Within PET-OMat-S (machine-learned potential), HfZr2SiO8 (P-4m2) is found to have a minimum optical phonon frequency ω_min at the Γ point (imaginary modes negative) of -214.3 1/cm.

Within DFT (PBEsol), hexagonal indium mononitride is found to have a minimum optical phonon frequency ω_min at the Γ point (imaginary modes negative) of 83.49 1/cm.

Within PET-MAD-S 1.6 (machine-learned potential), ScInN₂ (P4/mmm, No. 123) (-1% uniaxial strain along [110]) is found to have a minimum optical phonon frequency ω_min at the Γ point (imaginary modes negative) of 166.0 1/cm.

HfSn₅O₆ (P-6, No. 174) was studied in PET-OMat-S (machine-learned potential), where its minimum optical phonon frequency ω_min at the Γ point (imaginary modes negative) equals -56.11 1/cm.

Within rev-vdW-DF2, B₂CS (P3m1, No. 156) is found to have a minimum optical phonon frequency ω_min at the Γ point (imaginary modes negative) of 212.6 1/cm.

Within PET-MAD-S 1.6 (machine-learned potential), ScVH₂ (Pmmm, No. 47) is found to have a minimum optical phonon frequency ω_min at the Γ point (imaginary modes negative) of 199.4 1/cm.

Fe5Co4Pd (P4/mmm) was studied in EAM (force field) (remark: doubtful: it relaxed to a cell whose proportions differ from the given one's by over 8%), where its minimum optical phonon frequency ω_min at the Γ point (imaginary modes negative) equals 81.34 1/cm.

Within GFN1-xTB (tight binding), SiC7 (P-43m) (+1.6% biaxial strain in the (001) plane) is found to have a minimum optical phonon frequency ω_min at the Γ point (imaginary modes negative) of 487.4 1/cm.

Within PET-OMAD-S (machine-learned potential), cubic perovskite SrNbO3 (Pm-3m) (-1% uniaxial strain along [110]) is found to have a minimum optical phonon frequency ω_min at the Γ point (imaginary modes negative) of 70.14 1/cm.

Within EAM (force field), WMo (Cmmm, No. 65) (+4.5% biaxial strain in the (010) plane) is found to have a minimum optical phonon frequency ω_min at the Γ point (imaginary modes negative) of 129.8 1/cm.

Experiment gives unstrained C (Fd-3m) an electronic permittivity of 5.7. Experiment gives unstrained C (diamond, Fd-3m) a refractive index of 2.42 (visible light). Experiment gives unstrained C (graphite, P63/mmc) a size of the birefringence of 0.5 (single crystal). Within DFT (PBEsol), C (Fd-3m) (-0.5% biaxial strain in the (111) plane) is found to have a minimum optical phonon frequency ω_min at the Γ point (imaginary modes negative) of 1309 1/cm, a mean clamped-ion dielectric constant of 5.860, a directionally averaged long-wavelength refractive index of 2.421 and a Δn (ne − no) of 0.012.

Within SevenNet-0 (machine-learned potential), PbSc₂HfO₆ (P4/mmm, No. 123) is found to have a minimum optical phonon frequency ω_min at the Γ point (imaginary modes negative) of -255.4 1/cm.

TaNbW₂S₄Se₄ (P-6m2, No. 187) (+1.6% biaxial strain in the (0001) plane) was studied in PBE+D3(BJ), where its minimum optical phonon frequency ω_min at the Γ point (imaginary modes negative) equals 14.49 1/cm.

MgCd₂Zn₃O₆ (C222, No. 21) was studied in DFT (PBE), where its minimum optical phonon frequency ω_min at the Γ point (imaginary modes negative) equals 77.57 1/cm.

Within MACE-MPA-0+D3(BJ) (machine-learned potential), AuInI₄ (C2/m, No. 12) is found to have a minimum optical phonon frequency ω_min at the Γ point (imaginary modes negative) of -30.32 1/cm.

Within r²SCAN+D3(BJ), Sc₂InN₃ (P-3m1, No. 164) (+1% biaxial strain in the (0001) plane) is found to have a minimum optical phonon frequency ω_min at the Γ point (imaginary modes negative) of 124.2 1/cm and a mean clamped-ion dielectric constant of 8.393.

Na₃H₆PO₇ (R3, No. 146) was studied in MACE-MPA-0 (machine-learned potential), where its minimum optical phonon frequency ω_min at the Γ point (imaginary modes negative) equals 107.3 1/cm.

Within SevenNet-l3i5 (machine-learned potential), In3BN4 (P3m1) is found to have a minimum optical phonon frequency ω_min at the Γ point (imaginary modes negative) of -355.1 1/cm.

MgHgZn₂O₄ (P3m1, No. 156) (+4.5% shear strain between [0001] and [1-100]) was studied in DFT (PBE), where its minimum optical phonon frequency ω_min at the Γ point (imaginary modes negative) equals 28.64 1/cm.

Within MACE-MPA-0 (machine-learned potential), Li2PbTa2O7 (I4/mmm) is found to have a minimum optical phonon frequency ω_min at the Γ point (imaginary modes negative) of -66.36 1/cm.

Within PBE+D3(BJ), AsF5 (I4/m) (at 1 GPa) is found to have a minimum optical phonon frequency ω_min at the Γ point (imaginary modes negative) of -100.9 1/cm, a mean clamped-ion dielectric constant of 2.247, a directionally averaged long-wavelength refractive index of 1.499 and a Δn (ne − no) of 0.088.

GaBP₂ (P3m1, No. 156) was studied in DFT-LDA, where its minimum optical phonon frequency ω_min at the Γ point (imaginary modes negative) equals 118.4 1/cm.

Within PET-MAD-S 1.6 (machine-learned potential), Cs₂ZrF₄Cl₂ (P4/mmm, No. 123) (remark: doubtful: it relaxed to a cell whose proportions differ from the given one's by over 8%) is found to have a minimum optical phonon frequency ω_min at the Γ point (imaginary modes negative) of 29.97 1/cm.

InBN2 (P-6m2) was studied in rev-vdW-DF2, where its minimum optical phonon frequency ω_min at the Γ point (imaginary modes negative) equals -279.6 1/cm.

Ga₃PAsSb (P3m1, No. 156) was studied in DFT (PBEsol), where its minimum optical phonon frequency ω_min at the Γ point (imaginary modes negative) equals 45.26 1/cm.

Within PET-OMat-S (machine-learned potential), Co₂AuIn₂ (P3m1, No. 156) is found to have a minimum optical phonon frequency ω_min at the Γ point (imaginary modes negative) of 80.24 1/cm.

Mg₄SnGe (P4/mmm, No. 123) was studied in SevenNet-l3i5 (machine-learned potential), where its minimum optical phonon frequency ω_min at the Γ point (imaginary modes negative) equals 81.18 1/cm.

Within EAM (force field), FeCuPdNi (Pmm2, No. 25) is found to have a minimum optical phonon frequency ω_min at the Γ point (imaginary modes negative) of 82.63 1/cm.

LiBr₂F (P4/mmm, No. 123) was studied in DFT-LDA, where its minimum optical phonon frequency ω_min at the Γ point (imaginary modes negative) equals -247.1 1/cm.

NaGaSe₂ (I4/mcm, No. 140) (on the lattice of NaGaTe2) was studied in DFT (PBEsol), where its minimum optical phonon frequency ω_min at the Γ point (imaginary modes negative) equals -59.30 1/cm.

Hf3WCN3 (P4mm) was studied in PET-OMAD-S (machine-learned potential), where its minimum optical phonon frequency ω_min at the Γ point (imaginary modes negative) equals 67.36 1/cm.

LiMg₂Pt (Fm-3m, No. 225) (-1% biaxial strain in the (111) plane) was studied in PET-OMAD-S (machine-learned potential), where its minimum optical phonon frequency ω_min at the Γ point (imaginary modes negative) equals 155.9 1/cm.